## GaInHgSe₄ (Aem2, #39), under 1 GPa
PBEsol results
mean atomic volume: 26 Å^3/atom

## NiIr₂Si₆ (Immm, #71)
LDA results
mean atomic volume: 14 Å^3/atom

## GaBAs₂ (R3m, #160)
PBEsol+D3 results
mean atomic volume: 18 Å^3/atom

## OsBC (P63mc)
LDA results
mean atomic volume: 8 Å^3/atom

## alpha-Li₃N, -0.5% uniaxial deformation along [0001]
r²SCAN results
mean atomic volume: 11 Å^3/atom
measured: unstrained Li3N (P6/mmm): volume = 11.36 Å³/atom (diffraction)

## Ga₇Cs (R-3m, #166)
r²SCAN results
mean atomic volume: 23 Å^3/atom
measured: volume = 22.97 Å³/atom (diffraction)

## TaNbO5 (Pmn21), +1% uniaxial strain along [010]
LDA results
mean atomic volume: 14 Å^3/atom

## Ta2Nb2AsP3 (C2), -3% uniaxial strain along [010]
PBEsol results
mean atomic volume: 16 Å^3/atom

## PbCs₂GeBr₆ (P4/mmm, #123)
PBEsol results
mean atomic volume: 37 Å^3/atom

## Ga₂SeS (P-3m1, #164)
revPBE+D3(BJ) results
mean atomic volume: 23 Å^3/atom

## SnPbSi14 (P-42m)
LDA results
mean atomic volume: 21 Å^3/atom

## MoNbN₂ (P-3m1, #164), +2% uniaxial deformation along [0001]
MACE-MPA-0 (machine-learned potential) results
mean atomic volume: 11 Å^3/atom

## Pt₂MoW (Pm, #6)
PBEsol results
mean atomic volume: 15 Å^3/atom

## AlGa₂As₂P (I-4m2, #119)
PBEsol+D3(BJ) results
mean atomic volume: 22 Å^3/atom

## HfTe₂ (P-3m1, #164), +2.4% uniaxial deformation along [0001]
rev-vdW-DF2 results
mean atomic volume: 31 Å^3/atom

## D1a Ni₄W
PBE results
mean atomic volume: 12 Å^3/atom
measured: volume = 11.67 Å³/atom (diffraction)